How well do first-principles methods describe Er2CoGa8 (P4/mmm)?

Lattice constant c
- calculated, PBE: 11.07 Å
- lab: 10.96 Å (Ho2CoGa8 type)
- lab: 10.964 Å (powder X-ray diffraction)
- lab: 10.944 Å (tetragonal Ho2CoGa8-type, 0.3 K, neutron powder diffraction)

Lattice constant a
- calculated, PBE: 4.222 Å
- lab: 4.21 Å (powder X-ray diffraction)
- lab: 4.195 Å (Ho2CoGa8 type)